Experimentally, ZnO (P63mc) has a highest zone-centre phonon of 552 cm⁻¹ (the silent B1 mode, at 10 K, by inelastic neutron scattering, on a single crystal). rock-salt ZnO [Fm-3m] was studied in DFT (PBEsol) (remark: without LO-TO splitting), where its highest zone-center phonon frequency equals 236 cm-1.